Ruddlesden-Popper-type Sr₄Ti₃O₁₀ with 2 La and 2 Al substituting for Sr and Ti, respectively, per 2 formula units, lowest arrangement found, stress-free, space group P1, the ideal Ruddlesden-Popper cell's axes a ≤ b
functional: DFT (LDA)
remark: not checked against measurements; its symmetry isn't settled
lattice constant a: 3.809 Å
lattice constant b: 3.809 Å
lattice constant c: 27.652 Å
volume per formula unit: 200.55 Å³
mean bond angle at the anions that join octahedra: 173.0 degrees

Zn-Ti codoped zincblende GaN with 12.5% and 12.5% of the cations replaced, respectively, stress-free, Ga₃₆Zn₆Ti₆N₄₈ SQS supercell, one configuration
functional: DFT-r2SCAN
remark: not checked against measurements
lattice constant a: 4.522 Å

half-Heusler MgPdSb (F-43m)
functional: DFT-r2SCAN
lattice constant a: 6.2939 Å
measured: a = 6.283 Å (filled zincblende type)

180° polarization domain wall on (11-20) in wurtzite-structure Al₀.₈₃₃Gd₀.₁₆₇N, (11-20) armchair IDB, one 240-site random-alloy cell
functional: r²SCAN+rVV10
lattice constant a (of a single domain): 3.229 Å
lattice constant c (of a single domain): 5.103 Å

w-AlN:Sc with Sc at 37.5% of cation sites, stress-free, Al₃₀Sc₁₈N₄₈ SQS supercell, one configuration
functional: r²SCAN+rVV10
lattice constant a: 3.281 Å
lattice constant c: 5.001 Å

Be-doped rock-salt MgO (4 Be replacing Mg in 16 formula units), single SQS, (001) film under +2% biaxial strain, space group P1, pseudocubic axes a ≤ b
functional: DFT-PBEsol
remark: not checked against measurements
lattice constant a: 4.246 Å
lattice constant b: 4.252 Å
lattice constant c: 4.137 Å
volume per formula unit: 18.66 Å³
largest deviation of a cell angle from 90°: 1.5 degrees

orthorhombic LaPt (Cmcm)
functional: RPBE
lattice constant a: 4.0332 Å
lattice constant b: 11.2927 Å
lattice constant c: 4.6159 Å
measured: a = 3.974, b = 11.037, c = 4.558 Å (on the paper's own axes)

Hf₀.₅Zr₀.₅O₂, polar orthorhombic phase (Pca21), (111) film, biaxial strain ε = -2%, one quasi-random cation arrangement in a Hf₁₆Zr₁₆O₆₄ cell
functional: r²SCAN+rVV10
remark: not checked against measurements
lattice constant a: 5.201 Å
lattice constant b: 5.006 Å
lattice constant c: 5.031 Å

anatase TiO2, (101) film at -0.5% biaxial strain, space group C2/m, the ideal anatase cell's axes
functional: r²SCAN+rVV10
remark: not checked against measurements
lattice constant a: 3.786 Å
lattice constant b: 3.756 Å
lattice constant c: 9.499 Å
volume per formula unit: 33.77 Å³
largest deviation of a cell angle from 90°: 0.5 degrees

planar-constrained hexagonal h-GaN with 33.3% of the cations replaced by In, epitaxial constraint: wurtzite-phase (0001), biaxial strain -2%, single quasirandom configuration, Ga₃₂In₁₆N₄₈
functional: DFT-PBEsol
remark: not checked against measurements
lattice constant a: 3.233 Å
lattice constant c: 5.823 Å

L12 In₃Y
functional: RPBE
lattice constant a: 4.710 Å
measured: a = 4.6 Å (diffraction)

wurtzite-structure ZnO with 4.17% cation-site occupancy by silicon and 4.17% charge-compensating metal-site vacancies, stress-free, Zn₄₄Si₂O₄₈ SQS supercell, one configuration
functional: DFT-r2SCAN
remark: not checked against measurements
lattice constant a: 3.225 Å
lattice constant c: 5.195 Å